Sc4AlInN6 (space group C2/m), Cd substituting for Sc (site 1 of 2), 1 in 8 by DFT-PBE → lattice constant a 16.44 Å, lattice constant b 3.194 Å, lattice constant c 5.532 Å, mean distance from the doped site to its 6 nearest neighbours 2.335 Å, change in volume per atom 1.395 %
Zn3MgO4 (space group Cm, no. 8) by PBE+D3(BJ) → volume 12.1 Å³/atom
GaInN2 (space group Pmc21, no. 26), (010)-oriented surface, slab thickness = 17.5 Å by PET-MAD-S 1.6 (machine-learned potential) → surface energy 1.60 J/m2
Mo2W3Ta (space group Cm, no. 8) by DFT (r2SCAN) → formation energy -0.08 eV/atom
GeSi2N4 (space group Pm, no. 6) by PET-OMat-S+D3(BJ) (machine-learned potential) → formation energy -0.90 eV/atom
Ni2CoSi6 (space group P-3m1, no. 164), (10-10)-oriented surface, slab thickness = 13.1 Å by DFT (LDA) → work function 4.93 eV
TiSnS2Se2 (space group P2/m) by DFT (LDA) → density of states within about 0.2 eV of the Fermi level 0.281 states/eV per atom
rhodium sesquioxide (space group R-3c, no. 167), (0001)-oriented surface, slab thickness = 7.0 Å by MACE-MPA-0 (machine-learned potential) → surface energy 0.82 J/m2
wurtzite aluminium nitride (space group P63mc, no. 186) by DFT-PBEsol → lattice constant a 3.115 Å, lattice constant c 4.989 Å, density 3.248 g/cm³, mean distance to the nearest neighbour 1.893 Å, shortest distance between two atoms 1.893 Å [lab value: a = 3.11, c = 4.979 Å (hexagonal), density = 3.255 g/cm³]
strontium nickel tungstate (space group I4/m, no. 87) by DFT-PBEsol → lattice constant a 5.517 Å, lattice constant c 7.913 Å [lab value: a = 5.564, c = 7.902 Å (292 K, powder XRD)]
Fe4Ni (space group C2/m), (100) surface, 5.7 Å film by revPBE → work function 3.61 eV
A15 trivanadium silicide, point defect v_Si^0, supercell of 32 atoms by DFT (r2SCAN) → density of states within about 0.4 eV of the Fermi level 1.162 states/eV per atom
IrRhO4 (space group Cmmm, no. 65) by DFT-PBE (remark: doubtful: it includes the strain energy of another functional's geometry) → formation energy -0.83 eV/atom
α-titanium, point defect Ta_Ti, 1 out of 36 by DFT (r2SCAN) (remark: doubtful: the average over energy may be far from the value at the Fermi level itself, and can even change the other way) → density of states within about 0.4 eV of the Fermi level 1.089 states/eV per atom
In2SiGeO7 (space group Cm, no. 8) by PBEsol+D3(BJ) (remark: doubtful: it includes the strain energy of another functional's geometry) → energy of mixing from In2Ge2O7 and In2Si2O7 in the C2/m structure 2.706 meV/atom
sodium tetrafluoroaurate(III) (space group I4/mcm, no. 140), point defect Na_i^0, supercell size: 24 atoms, reference: pure elements by DFT (LDA) (remark: doubtful: it includes the strain energy of another functional's geometry) → formation energy -2.56 eV
PbSiGe2 (space group Pmn21), (010) surface, 8.5 Å film by r2SCAN+SOC → work function 4.07 eV
AlGaMgO4 (space group Imma, no. 74), point defect V_Mg^0, supercell size: 28 atoms, reference: pure elements by SevenNet-l3i5 (machine-learned potential) → formation energy 8.37 eV
TiZrBa2O6 (space group Fm-3m, no. 225), point defect Bi_Ti, 1 out of 4 by DFT-PBEsol → substitution energy 7.91 eV
WMo2Hf3N6 (space group P-62m, no. 189) by DFT (r2SCAN) → density 12.79 g/cm³, mean distance to the nearest neighbour 2.176 Å, lattice constant a 5.144 Å, lattice constant c 5.639 Å, mean distance from W to its 6 nearest neighbours 2.133 Å, mean distance from Mo to its 6 nearest neighbours 2.171 Å
TaWS4 (space group P-3m1), neutral W vacancy, 36-atom cell, from the pure elements by r2SCAN+rVV10 (remark: doubtful: it includes the strain energy of another functional's geometry) → formation energy 5.79 eV
InScN2 (space group R-3m, no. 166), biaxial ε_∥ = +1.6% in (0001) ∥ {111}_cubic by DFT-PBEsol → lattice constant a 3.300 Å, lattice constant c 15.41 Å
SnGe2Te3 (space group Cm), (010) surface, 6.5 Å film by PET-OMat-S (machine-learned potential) → surface energy 0.34 J/m2
Pb2SSe (space group P4/nmm, no. 129), (100)-oriented surface, slab thickness = 4.3 Å by WC → ionization potential 4.67 eV